First-principles data

A sheet of VPBr (space group P63mc) (4 layers) was studied in r2SCAN+rVV10, where its magnetic moment equals 0.23 μB/atom. Within DFT (LDA), the yttrium oxide(010) surface (space group Pbcn) (t_film = 8.7 Å) is found to have an EA of 2.80 eV. Experimentally, Y2O3 (Ia-3) has an electron affinity of 1.84 eV. Within DFT (LDA), the TaMnGe4(100) surface (space group C2/m) (t_film = 4.1 Å) is found to have a γ_surf of 1.38 J m⁻². Sn4AsP3 (space group Pm-3m) was studied in DFT (PBE), where its calculated bandgap energy equals 0.00 eV. Within DFT (PBEsol), the titanium dioxide(001) surface (space group Pnma) (t_film = 9.0 Å) is found to have an average nearest-neighbor distance ⟨dNN⟩ of 1.837 Å, a vertical distance between the film's topmost and bottommost nuclei of 7.718 Å and a shortest nearest-neighbor distance of 1.782 Å. YNaOS (space group P3m1) was studied in HSE06@PBE, where its calculated bandgap energy equals 4.67 eV. MgZnCd4O6 (space group Cm) was studied in DFT (r2SCAN), where its hole effective mass mh* harmonically averaged over directions equals 0.435 m_0. In replacing Sn in SnGe4Si (space group P3m1) (1-in-4 replacement) was studied in PET-OMAD-S (machine-learned potential), where its substitution energy E_sub equals 0.33 eV. the B1 hafnium nitride(001) surface (t_film = 6.8 Å) was studied in PW91, where its DOS within ~0.2 eV of EF equals 0.337 states/eV per atom. Within DFT (PBE), a neutral missing As atom (site 3 of 4) in In5NAs4 (space group Cm) (30-atom supercell) is found to have a DOS within ~0.4 eV of EF of 0.158 states/eV per atom. Within DFT (PBE), PtFeCo3Ni3 (space group C2/m) is found to have a magnetic moment of 1.25 μB/atom. Within DFT (PBE), rutile hafnium oxide is found to have a calculated bandgap energy of 3.98 eV. Measurements on HfO2 (phase not stated) find a band gap of 5.6 eV (approximate, gate dielectric). WMoS2Te2 (space group Pm) was studied in PBE+D3(BJ), where its DOS within ~0.4 eV of EF equals 0.304 states/eV per atom. The (10-10) surface of IrCo3Ru2 (space group P-3m1) (4.5 Å film) was studied in DFT (PBEsol), where its γ_surf equals 2.91 J m⁻². Within CHGNet 0.3.0 (machine-learned potential), Al3GaN4 (space group Pm-3m) is found to have a cell volume per atom of 8.8 Å3/atom. A neutral missing C atom in Nb3C2I (space group P-3m1) (24-atom supercell, referenced to the pure elements) was studied in PET-OMat-S (machine-learned potential), where its formation enthalpy equals 1.39 eV. A nanosheet of zirconium triselenide (space group P21/m) (2-layer) was studied in r2SCAN+rVV10 (remark: doubtful: the gap is so narrow that the bands may be crossed or inverted), where its calculated bandgap energy equals 0.12 eV. In the lab, bulk ZrSe3 (P21/m) shows a band gap of 1.1 eV (single crystal, 295 K, optical absorption). Within DFT (PBEsol), the GaAl4As5(100) surface (space group Imm2) (t_film = 4.0 Å) is found to have a γ_surf of 0.66 J m⁻². The (100) surface of TiMo (space group Cmmm) (14.3 Å film) was studied in DFT (PBE), where its average nearest-neighbor distance ⟨dNN⟩ equals 2.637 Å, its vertical distance between the film's topmost and bottommost nuclei equals 12.59 Å and its shortest nearest-neighbor distance equals 2.577 Å. Within DFT (PBEsol), the (11-20) surface of MnHgSSe (space group P3m1) (4.1 Å film) is found to have a γ_surf of 0.29 J m⁻². The (001) surface of PbWS4 (space group I41/a) (7.8 Å film) was studied in DFT (r2SCAN), where its EA equals 5.12 eV. Within PBE+SOC, a (001) film of ZrO2 (about 8 Å thick, with Se for the outermost O) is found to have an ionisation energy of 5.77 eV. Within non-SCC DFTB (tight binding), the (100) surface of CSi2 (space group Imm2) (4.8 Å film) is found to have a γ_surf of 1.70 J m⁻². Within DFT (PBE), a neutral Ge-on-Zn antisite defect in zinc germanium nitride (space group R3m) (28-atom supercell) (remark: doubtful) is found to have a net spin magnetization integrated over the cell of 0.141 μB and a highest spin magnetic moment among all atomic sites of 0.008 μB. A neutral Si-on-Sn antisite defect in Si3Ge2Sn (space group P3m1) (24-atom supercell) was studied in DFT (PBEsol), where its DOS within ~0.4 eV of EF equals 0.085 states/eV per atom. Within DFT (PBEsol), S replacing Cl in cesium hexachlorotitanate (space group Fm-3m) (1-in-24 replacement) is found to have a net spin magnetization integrated over the cell of 1 μB and a highest spin magnetic moment among all atomic sites of 0.442 μB. Within DFT (LDA), a neutral missing Sb atom in antimony oxybromide (space group P4/nmm) (24-atom supercell) (remark: doubtful) is found to have a net spin magnetization integrated over the cell of 0.321 μB and a highest spin magnetic moment among all atomic sites of 0.036 μB. Within HSE06@PBE, the cotunnite-type barium chloride(001) surface (t_film = 14.0 Å) is found to have an ionisation energy of 7.60 eV. Sb replacing Se in 1T-hafnium diselenide (1-in-18 replacement) was studied in r2SCAN+D3(BJ) (remark: doubtful), where its net spin magnetization integrated over the cell equals 0.249 μB and its highest spin magnetic moment among all atomic sites equals 0.052 μB. A sheet of InSe (space group R3m) (2 layers) was studied in PBE+D3(BJ), where its EA equals 4.56 eV. As measured, InSe (layered, R3m) has an electron affinity of 4.45 eV (few layers). Within PBEsol+SOC, the (001) surface of rock-salt BaSe (space group Fm-3m) (9.8 Å film) is found to have an EA of 2.44 eV. Experiment gives BaSe (cubic, Fm-3m) an electron affinity of 0.95 eV (298 K). beta-cesium chromium trichloride was studied in SevenNet-l3i5 (machine-learned potential) (remark: not the ground state), where its formation energy equals -1.45 eV per atom.